{"formula": "SnPtS2Se2", "sg": "No. 12", "case": "ultrathin sheet, 2 layers", "xc": "HSE06@PBE", "theoretical band gap [eV]": 1.16}
{"formula": "HfTiSi2O8", "sg": "No. 1", "xc": "GLLB-SC", "theoretical band gap [eV]": 6.86}
{"formula": "BaSrTiSnO6", "sg": "No. 82", "xc": "PBEsol0", "theoretical band gap [eV]": 5.46}
{"formula": "Janus SnSSe", "sg": "No. 156", "case": "ultrathin sheet, 1 layer", "xc": "HSE06@PBE", "theoretical band gap [eV]": 1.60, "observed": "SnSSe (alloy, P-3m1): band gap = 1.59 eV (nanostructure, diffuse reflectance)"}
{"formula": "tetragonal SrTiO3", "sg": "I4/mcm", "xc": "HSE06", "theoretical band gap [eV]": 3.43, "observed": "band gap = 3.22 eV (perovskite, single crystal, 8 K, photoluminescence)"}
{"formula": "Ta5As4", "sg": "No. 87", "case": "(1 1 0) surface plane, 20.8 Å film", "xc": "PBE", "theoretical band gap [eV]": 0.00}
{"formula": "NiRu", "sg": "No. 123", "case": "(1 0 1) surface plane, 4.2 Å film", "xc": "AM05", "theoretical band gap [eV]": 0.00}
{"formula": "ScRu", "case": "thin (110)-oriented layer, about 9 Å thick, with Nb for the outermost Sc", "xc": "PBE", "theoretical band gap [eV]": 0.00}
{"formula": "Ti2Mo3", "sg": "No. 12", "xc": "LDA", "theoretical band gap [eV]": 0.00}
{"formula": "CdZn2S3", "sg": "No. 119", "case": "(1 0 0) surface plane, 5.9 Å film", "xc": "PBE", "theoretical band gap [eV]": 1.96}
{"formula": "orthorhombic germanium monosulfide", "case": "ultrathin sheet, 4 layers", "xc": "LDA", "theoretical band gap [eV]": 1.24, "observed": "GeS (Pnma): band gap = 1.6 eV (nanostructure, 60 layers, absorption edge)"}
{"formula": "ordered WTe1.5S0.5", "case": "ultrathin sheet", "xc": "PBEsol", "theoretical band gap [eV]": 0.00}
{"formula": "zinc-blende ZnSe", "sg": "No. 216", "case": "(1 1 0) surface plane, 11.9 Å film", "xc": "HSE06@PBE", "theoretical band gap [eV]": 2.74, "observed": "bulk ZnSe (zincblende, F-43m): band gap = 2.7 eV (298 K)"}
{"formula": "cubic potassium borohydride", "sg": "No. 216", "xc": "HSE06+D3(BJ)", "theoretical band gap [eV]": 7.48}
{"formula": "HgZnSeTe", "sg": "No. 160", "case": "(11-20) surface plane, 8.6 Å film", "xc": "HSEsol", "theoretical band gap [eV]": 1.68}
{"formula": "CaCdZn2O4", "sg": "No. 38", "xc": "HSE06", "theoretical band gap [eV]": 2.35}
{"formula": "indium antimonide", "case": "thin (100)-oriented layer, about 14 Å thick, with P for the outermost Sb", "xc": "PBEsol", "theoretical band gap [eV]": 0.00}
{"formula": "theta-alumina", "xc": "PBE+D3(BJ)", "theoretical band gap [eV]": 4.65, "observed": "band gap = 7.4 eV (θ)"}
{"formula": "rutile titanium dioxide", "sg": "No. 136", "case": "(1 0 0) surface plane, 11.6 Å film", "xc": "PBE", "theoretical band gap [eV]": 2.03, "observed": "bulk TiO2 (rutile, P42/mnm): band gap = 3.03 eV (direct forbidden)"}
{"formula": "monoclinic ZrO2", "sg": "P21/c", "case": "(001) surface, 5.2 Å film", "xc": "PBE", "theoretical band gap [eV]": 3.89, "observed": "bulk ZrO2 (P21/c): band gap = 5.5 eV"}
{"formula": "InPN2", "sg": "No. 156", "case": "ultrathin sheet, 2 layers", "xc": "PBE+D3(BJ)", "theoretical band gap [eV]": 0.00}
{"formula": "ScAg2", "sg": "No. 139", "case": "(0 0 1) surface plane, 9.0 Å film", "xc": "LDA", "theoretical band gap [eV]": 0.00}
{"formula": "SiGeN2O", "sg": "No. 4", "xc": "HSE06", "theoretical band gap [eV]": 5.69}
{"formula": "cesium tin(IV) iodide double perovskite", "xc": "PBEsol", "theoretical band gap [eV]": 0.20}
{"formula": "Al3P2As", "sg": "No. 156", "xc": "PBE+D3(BJ)", "theoretical band gap [eV]": 1.35}
{"formula": "wurtzite aluminum phosphide", "case": "(10-10) surface plane, 13.3 Å film", "xc": "HSE06@PBE", "theoretical band gap [eV]": 2.49, "observed": "bulk AlP (F-43m): band gap = 2.43 eV"}
{"formula": "orthorhombic perovskite strontium zirconate", "sg": "No. 62", "case": "(0 0 1) surface plane, 5.8 Å film", "xc": "r2SCAN", "theoretical band gap [eV]": 3.90}
{"formula": "ordered Si0.5Ge0.5", "sg": "No. 156", "case": "(11-20) surface plane, 8.0 Å film, hydrogen-capped", "xc": "LDA", "theoretical band gap [eV]": 1.08, "observed": "Si0.5Ge0.5 (alloy, amorphous): optical gap = 1.43 eV (film, hydrogenated a-Si,Ge:H, about 50 at.% Ge, magnetron sputtered, Tauc plot)"}
{"formula": "zinc telluride", "case": "thin (10-10)-oriented layer, about 11 Å thick, with S for the outermost Te", "xc": "HSE06@PBE", "theoretical band gap [eV]": 2.06}
{"formula": "RuCo3Ni2", "sg": "No. 156", "case": "(11-20) surface plane, 3.8 Å film", "xc": "PBEsol", "theoretical band gap [eV]": 0.00}
{"formula": "AlInGa2O6", "sg": "No. 146", "xc": "GW (G₀W₀@PBE)", "theoretical band gap [eV]": 4.45}
{"formula": "KScO2", "sg": "No. 166", "case": "(11-20) surface plane, 4.8 Å film", "xc": "LDA", "theoretical band gap [eV]": 2.31}